Simulation summary

rhombohedral rubidium niobate (RbNbO3) in No. 160 / DFT (r2SCAN) / volume per atom 14 Å3/atom; vs observed: RbNbO3 (P-1): volume 17.27 Å³/atom (diffraction)
monoclinic nickel magnesium antimonide Ni4MgSb in No. 12 / r2SCAN+rVV10 / heat of formation -0.1 eV/atom
rhombohedral Au6Se6Te in No. 166 / DFT (r2SCAN) / heat of formation 0.1 eV/atom
tetragonal Zr-Fe-Ni-Co compound Zr8FeNiCo2 in No. 89 / hybrid DFT (HSE06) / DOS within ~0.4 eV of EF 0.722 states/eV per atom / highest zone-center phonon frequency of the computed cell 259.3 1/cm / Zr4FeCo–Zr4NiCo mixing energy (I422 endmembers as reference) 4.488 meV/atom
cubic Ru-Ni-Al compound RuNi3Al4 in No. 229 / PET-OMat-S (machine-learned potential) / volume per atom 12 Å3/atom
tetragonal CN2Nb2Zr in No. 107 / PET-MAD-S 1.6 (machine-learned potential) / wavenumber of the lowest-lying optical phonon at the Brillouin zone centre (negative if imaginary) 134.2 1/cm
monoclinic cobalt monosilicide (CoSi) in No. 12 / DFT (LDA) / heat of formation -0.7 eV/atom; vs observed: CoSi (P213): formation enthalpy -100.3 kJ/mol
tetragonal AgClSrTe in No. 129 / DFT (LDA) / calculated min. direct gap 1.249 eV